DFT results

Calculations on AlAs (aluminum arsenide) with DFT-LDA yield a theoretical width of the largest electronic gap close to EF of 1.473 eV and a theoretical gap between the highest occupied and lowest unoccupied levels of 1.473 eV. When it is measured, the band gap is 2.16 eV (298 K).
With DFT (PBE), we obtain for Cd2SeTe in No. 160 (-2.4% biaxial epitaxial strain on (0001), i.e. {111} referred to the cubic parent cell) a theoretical width of the largest electronic gap close to EF of 0.350 eV and a theoretical gap between the highest occupied and lowest unoccupied levels of 0.350 eV.
With vdW-DF, we obtain for a neutral missing Si atom (VSi) in stishovite (silica) ((001)-oriented, in-plane biaxial strain of +1.2%, supercell size 24 atoms) (remark: doubtful: the moment doesn't fit the electron count, so bands are partly filled on this k-mesh) a theoretical width of the largest electronic gap close to EF of 5.059 eV and a theoretical gap between the highest occupied and lowest unoccupied levels of 0.000 eV. In experiments on undoped SiO2 (P42/mnm), the optical gap is 8.75 eV (single crystal, 290 K, optical absorption threshold).
With DFT (PBEsol), we obtain for a neutral missing Rb atom (VRb) in vacancy-ordered double perovskite rubidium hexachlorostannate (36 atoms per supercell) a theoretical width of the largest electronic gap close to EF of 2.428 eV and a theoretical gap between the highest occupied and lowest unoccupied levels of 0.000 eV. Experimentally, undoped Rb2SnCl6 (Fm-3m) has an optical gap of 4.42 eV (powder, diffuse reflectance).
With DFT (PBEsol), we obtain for SnGeO4 in Cmmm a theoretical width of the largest electronic gap close to EF of 0.640 eV and a theoretical gap between the highest occupied and lowest unoccupied levels of 0.640 eV.
With DFT (PBE), we obtain for Zr2HfGeO8 in No. 82 a theoretical width of the largest electronic gap close to EF of 4.251 eV and a theoretical gap between the highest occupied and lowest unoccupied levels of 4.251 eV.
With optB88-vdW, we obtain for InGaSe2 in No. 186 (ε_biaxial = -1.5%, strain plane (0001)) a theoretical width of the largest electronic gap close to EF of 0.669 eV and a theoretical gap between the highest occupied and lowest unoccupied levels of 0.669 eV.
With LDA+SOC, we obtain for ZnGaPS in No. 160 a theoretical width of the largest electronic gap close to EF of 1.602 eV and a theoretical gap between the highest occupied and lowest unoccupied levels of 1.602 eV.
With DFT (PBEsol), we obtain for a neutral Al-on-Si antisite (site 1 of 2) in kyanite (Al2SiO5) in P-1 (32-atom cell) a theoretical width of the largest electronic gap close to EF of 5.486 eV and a theoretical gap between the highest occupied and lowest unoccupied levels of 0.000 eV. Experiment gives undoped Al2SiO5 (kyanite, P-1) a band gap of 9.4 eV (300 K, normal-incidence specular reflectance).
Calculations on a neutral missing O atom (VO) (next to 1 Mg and 3 Zn) in MgZnO2 in No. 160 (+3% biaxial strain in the (0001) plane (cubic {111}), 28-atom supercell) with PBE0@PBE yield a theoretical width of the largest electronic gap close to EF of 3.095 eV and a theoretical gap between the highest occupied and lowest unoccupied levels of 3.095 eV. As measured, Mg0.5Zn0.5O (alloy) has a band gap of 4.5 eV (film, metastable solid solution).
Calculations on a neutral missing Ge atom (VGe) (site 3 of 5) in Ge5SiN8 in No. 6 (28 atoms per supercell) with r2SCANh yield a theoretical width of the largest electronic gap close to EF of 1.137 eV, a theoretical gap between the highest occupied and lowest unoccupied levels of 0.683 eV, a M_tot per cell of 4 Bohr magnetons and a largest atomic spin magnetic moment of 0.632 Bohr magnetons.
Calculations on a Cl atom occupying a Br lattice site (ClBr) in InBr (indium(I) bromide) in No. 63 (on 1 of 12 sublattice sites) with HSE06@PBE yield a theoretical width of the largest electronic gap close to EF of 1.489 eV and a theoretical gap between the highest occupied and lowest unoccupied levels of 1.489 eV. Experiment gives undoped InBr (Cmcm) a band gap of 2.13 eV (single crystal, 2 K, wavelength-modulated absorption).
With PBE+rVV10L, we obtain for a neutral missing Si atom (VSi) in SnSiC2 in No. 186 (32 atoms per supercell) (remark: doubtful: the cell, or its vacuum, may be too small for this result) a theoretical width of the largest electronic gap close to EF of 0.593 eV and a theoretical gap between the highest occupied and lowest unoccupied levels of 0.593 eV.
Calculations on neutral interstitial O (O_i) in HfZrSi2O8 in No. 6 (24 atoms per supercell) with HSE06 hybrid DFT yield a theoretical width of the largest electronic gap close to EF of 5.856 eV and a theoretical gap between the highest occupied and lowest unoccupied levels of 5.856 eV.
Calculations on an Y atom occupying an In lattice site (YIn) in Al3InN4 in No. 221 (on 1 of 4 sublattice sites) with HSE06@PBE yield a theoretical width of the largest electronic gap close to EF of 3.018 eV and a theoretical gap between the highest occupied and lowest unoccupied levels of 3.018 eV.
Calculations on a neutral missing N atom (VN) in cubic gallium nitride (32 atoms per supercell) with r2SCAN meta-GGA yield a theoretical width of the largest electronic gap close to EF of 2.762 eV and a theoretical gap between the highest occupied and lowest unoccupied levels of 0.000 eV. In experiments on undoped GaN (zincblende, F-43m), the band gap is 3.24 eV (300 K, direct).
Calculations on spinel cadmium indate with HSE06@PBE yield a theoretical width of the largest electronic gap close to EF of 2.306 eV and a theoretical gap between the highest occupied and lowest unoccupied levels of 2.306 eV.
Calculations on a neutral H interstitial in matlockite-type BaFCl in P4/nmm (24-atom cell) with HSEsol yield a theoretical width of the largest electronic gap close to EF of 3.265 eV, a theoretical gap between the highest occupied and lowest unoccupied levels of 3.265 eV, a M_tot per cell of 1 Bohr magnetons and a largest atomic spin magnetic moment of 0.683 Bohr magnetons.
With HSE06@PBE, we obtain for In3Ga2N5 in No. 8 a theoretical width of the largest electronic gap close to EF of 1.123 eV and a theoretical gap between the highest occupied and lowest unoccupied levels of 1.123 eV.
With HSE06 hybrid DFT, we obtain for neutral Ga on the Al site (GaAl) in ScGaAlN3 in No. 156 (24 atoms per supercell) a theoretical width of the largest electronic gap close to EF of 2.530 eV and a theoretical gap between the highest occupied and lowest unoccupied levels of 2.530 eV.
With DFT (PBEsol), we obtain for a neutral missing W atom (VW) in a sheet of WS2 (tungsten disulfide) (36 atoms per supercell) a theoretical width of the largest electronic gap close to EF of 0.652 eV and a theoretical gap between the highest occupied and lowest unoccupied levels of 0.179 eV.
With HSE06 hybrid DFT, we obtain for a nanosheet of InS (indium monosulfide) a theoretical width of the largest electronic gap close to EF of 2.593 eV and a theoretical gap between the highest occupied and lowest unoccupied levels of 2.593 eV.
With DFT (PBE), we obtain for Zn substituting for Cu (site 2 of 2) in Cu2S3O12 in R-3 (1 in 4) a theoretical width of the largest electronic gap close to EF of 4.865 eV and a theoretical gap between the highest occupied and lowest unoccupied levels of 0.000 eV.
Calculations on a neutral missing O atom (VO) (site 5 of 6) in MgSnO2 in No. 6 (24 atoms per supercell) with rev-vdW-DF2 yield a theoretical width of the largest electronic gap close to EF of 1.089 eV and a theoretical gap between the highest occupied and lowest unoccupied levels of 0.000 eV.
With DFT-LDA, we obtain for Ge2Si3 in No. 2 a theoretical width of the largest electronic gap close to EF of 0.489 eV and a theoretical gap between the highest occupied and lowest unoccupied levels of 0.489 eV.
With DFT (PBE), we obtain for a neutral Li interstitial defect (Li_i) in WO3 (tungsten trioxide) in No. 113 (32 atoms per supercell) a theoretical width of the largest electronic gap close to EF of 0.832 eV and a theoretical gap between the highest occupied and lowest unoccupied levels of 0.000 eV. In experiments on undoped WO3 (P21/c), the band gap is 2.8 eV (approximate).
Calculations on neutral S on the Sn site (SSn) (site 3 of 5) in CdSn5S6 in No. 6 (24 atoms per supercell) with HSE06@PBE yield a theoretical width of the largest electronic gap close to EF of 0.928 eV and a theoretical gap between the highest occupied and lowest unoccupied levels of 0.928 eV.
Calculations on a neutral missing C atom (VC) (site 4 of 5) in 15R-silicon carbide (40 atoms per supercell) with DFT (PBEsol) yield a theoretical width of the largest electronic gap close to EF of 0.587 eV and a theoretical gap between the highest occupied and lowest unoccupied levels of 0.066 eV. As measured, undoped SiC (15R, R3m) has a band gap of 3.05 eV (indirect, exciton gap).
With HSEsol, we obtain for Ga substituting for Al in MnAl2O4 in I41/amd (1 in 8) a theoretical width of the largest electronic gap close to EF of 4.063 eV, a theoretical gap between the highest occupied and lowest unoccupied levels of 4.063 eV, a M_tot per cell of 0.000 Bohr magnetons and a largest atomic spin magnetic moment of 4.026 Bohr magnetons.
With PBEsol+D3(BJ), we obtain for an In atom occupying a Ga lattice site (InGa) (site 2 of 2) in GaAl2As3 in No. 156 (on 1 of 8 sublattice sites) a theoretical width of the largest electronic gap close to EF of 0.773 eV and a theoretical gap between the highest occupied and lowest unoccupied levels of 0.773 eV.
Calculations on a neutral H interstitial in CuPt-ordered InAlP2 in R3m (28-atom cell) with r2SCAN+D3(BJ) yield a theoretical width of the largest electronic gap close to EF of 1.517 eV and a theoretical gap between the highest occupied and lowest unoccupied levels of 0.000 eV. Experimentally, In0.5Al0.5P (zincblende random alloy, F-43m) has a smallest direct gap of 2.6 eV (film, low-temperature optical absorption).
Calculations on Y2O2Te (yttrium oxytelluride) in No. 139 with DFT-LDA yield a theoretical width of the largest electronic gap close to EF of 1.009 eV and a theoretical gap between the highest occupied and lowest unoccupied levels of 1.009 eV.